DFT results

With HSE06+D3, Reuss's bound, as under hydrostatic pressure, we obtain for YAB (yttrium aluminium borate) [R32] a bulk modulus B$_{0}$ of 204 GPa. As measured, Cs2TeI6 (Fm-3m) has a = 11.709 Å (300 K, time-of-flight neutron powder diffraction). With revPBE, we obtain for Cs2TeI6 [Fm-3m] a lattice parameter a of 12.685 Å. With PBE+D3, we obtain for Ru$_{2}$Si$_{3}$ (diruthenium trisilicide) [Pbcn] an E$_{form}$ of -0.7 eV atom⁻¹. Experiment gives Zr3Al (Pm-3m) a volume of 21.18 Å³/atom (diffraction). Calculations on Zr3Al [Pm-3m] with HSE06+D3 yield a volume of 20 Å3/atom. With r2SCANh, we obtain for SrSeO$_{4}$ (strontium selenate) [P2$_{1}$/c] (at the r²SCAN equilibrium geometry) a calculated band gap of 5.7 eV. With PBEsol, we obtain for KSb$_{5}$S$_{8}$ [Pc] a volume of 25 Å3/atom. When LiCl (Fm-3m) is measured, the band gap is 9.4 eV (rock salt, mostly low-temperature values). Calculations on rock-salt lithium chloride [Fm-3m] with B3LYP yield a calculated band gap of 8.0 eV. Measurements on PbSe (Fm-3m) find a = 6.152 Å (rock-salt). Calculations on rock-salt lead monoselenide [Fm-3m] with LAK yield a lattice parameter a of 6.328 Å. Calculations on Ru3Sn7 [Im-3m] with revPBE yield an E$_{form}$ of -0.2 eV atom⁻¹. With r2SCANh, we obtain for OsGe$_{2}$ (osmium digermanide) [C2/m] a calculated band gap of 0.3 eV. When PtHg2 (P4/mmm) is measured, the formation enthalpy is -44.4 kJ/mol (quoted). With HSE06, we obtain for PtHg2 [P4/mmm] an E$_{form}$ of -0.2 eV atom⁻¹. As measured, Dy4GaSbS9 (Aea2) has a volume of 21.73 Å³/atom (293 K, diffraction). With optB86b-vdW, we obtain for Dy$_{4}$GaSbS$_{9}$ [Aea2] a volume of 22 Å3/atom.